| compound | symmetry | system | theory | result | experiment |
|---|---|---|---|---|---|
| SnO2 (stannic oxide) | No. 154 | - | HSE06 | calculated energy gap 3.35 eV | SnO2 (P42/mnm): band gap 3.6 eV (300 K, optical) |
| Y2ScAlO6 (yttrium scandium aluminum oxide) | - | (11-20) slab, thickness ≈ 8 Å, S substituted for the outermost O | PBEsol | average distance from each atom to its closest neighbor 2.026 Å; vertical distance between the top and bottom atoms 8.483 Å; shortest interatomic distance between a substituted site and the remainder of the film 2.272 Å | - |